{"compound": "In2Al2P3Sb", "space_group": "#160", "method": "r²SCAN", "remark": "without LO-TO splitting", "ω_max(Γ) [cm-1]": 436}
{"compound": "BN", "space_group": "Fmm2", "system": "+4.5% shear strain between [001] and [100]", "method": "GFN1-xTB (tight binding)", "remark": "without LO-TO splitting", "ω_max(Γ) [cm-1]": 1281, "expt.": "unstrained BN (hexagonal, AA' stacking, P63/mmc): highest zone-centre phonon 1367 cm⁻¹ (infrared spectroscopy)"}
{"compound": "γ-CsPbI3", "space_group": "Pnma", "method": "PBEsol", "remark": "without LO-TO splitting", "ω_max(Γ) [cm-1]": 116}
{"compound": "Mg4Zn4S5Se3", "space_group": "R3m", "method": "PBEsol", "remark": "without LO-TO splitting", "ω_max(Γ) [cm-1]": 399}
{"compound": "WRu2Si", "space_group": "P4/mmm", "method": "PBEsol", "remark": "without LO-TO splitting", "ω_max(Γ) [cm-1]": 355}
{"compound": "GeSi7", "space_group": "#25", "method": "PBEsol", "remark": "without LO-TO splitting", "ω_max(Γ) [cm-1]": 501}
{"compound": "MgNiGa", "space_group": "I4mm", "method": "PBEsol", "remark": "without LO-TO splitting", "ω_max(Γ) [cm-1]": 303}
{"compound": "Si2CN4", "space_group": "#41", "system": "-1.2% strain applied along the [100] axis", "method": "HSE06", "remark": "without LO-TO splitting", "ω_max(Γ) [cm-1]": 2357}
{"compound": "Nb5Fe", "space_group": "#65", "system": "fixed V5Fe cell", "method": "HSE06", "remark": "without LO-TO splitting", "ω_max(Γ) [cm-1]": 396}
{"compound": "TiPdP", "space_group": "P-62m", "method": "PBEsol", "remark": "without LO-TO splitting", "ω_max(Γ) [cm-1]": 383}
{"compound": "Ba4BiCl5", "space_group": "#71", "method": "r2SCAN+D3(BJ)-ATM", "remark": "without LO-TO splitting", "ω_max(Γ) [cm-1]": 182}
{"compound": "aluminum diboride", "space_group": "#191", "method": "MACE-MPA-0 (machine-learned potential)", "remark": "without LO-TO splitting", "ω_max(Γ) [cm-1]": 638, "expt.": "highest zone-centre phonon 980 cm⁻¹ (hexagonal AlB2-type, Raman scattering)"}
{"compound": "indium monotelluride", "space_group": "#160", "system": "-4.5% isotropic strain within the (0001) plane", "method": "rev-vdW-DF2", "remark": "without LO-TO splitting", "ω_max(Γ) [cm-1]": 208}
{"compound": "Cs2ZnF5", "space_group": "#123", "system": "+2% biaxial strain parallel to (001), zero out-of-plane strain", "method": "LDA", "remark": "without LO-TO splitting", "ω_max(Γ) [cm-1]": 462}
{"compound": "CoNi2Ga", "space_group": "#123", "system": "-1% strain applied along the [001] axis", "method": "PBEsol", "remark": "without LO-TO splitting", "ω_max(Γ) [cm-1]": 286}
{"compound": "white phosphorus", "space_group": "#2", "system": "at p = 1.5 GPa", "method": "r2SCAN+D3(BJ)", "remark": "without LO-TO splitting", "ω_max(Γ) [cm-1]": 623, "expt.": "P (orthorhombic A17 black phosphorus, Cmce) at ambient pressure: highest zone-centre phonon 467 cm⁻¹ (Raman)"}
{"compound": "Mn4Co3Ni", "space_group": "#123", "method": "MACE-MPA-0 (machine-learned potential)", "remark": "without LO-TO splitting", "ω_max(Γ) [cm-1]": 259}
{"compound": "CdZn4SeTe4", "space_group": "R3m", "system": "+2.4% biaxial strain in the (10-10) plane, other dimensions held", "method": "PET-MAD-S 1.6 (machine-learned potential)", "remark": "without LO-TO splitting", "ω_max(Γ) [cm-1]": 208}
{"compound": "Ga2Al2As3Sb", "space_group": "#5", "system": "-2% isotropic strain within the (001) plane", "method": "GFN1-xTB (tight binding)", "remark": "without LO-TO splitting", "ω_max(Γ) [cm-1]": 358}
{"compound": "TaIrAl", "space_group": "#107", "method": "HSE06", "remark": "without LO-TO splitting", "ω_max(Γ) [cm-1]": 358}
{"compound": "Ta3W2", "space_group": "#166", "method": "HSE06", "remark": "without LO-TO splitting", "ω_max(Γ) [cm-1]": 193}
{"compound": "scandium oxyfluoride", "space_group": "#216", "method": "r²SCAN", "remark": "without LO-TO splitting", "ω_max(Γ) [cm-1]": 479}
{"compound": "Cs2LiAlCl6", "space_group": "#225", "system": "+0.75% isotropic strain within the (111) plane", "method": "PBEsol", "remark": "without LO-TO splitting", "ω_max(Γ) [cm-1]": 335}
{"compound": "B20 PtAl", "space_group": "#198", "method": "HSE06", "remark": "without LO-TO splitting", "ω_max(Γ) [cm-1]": 347}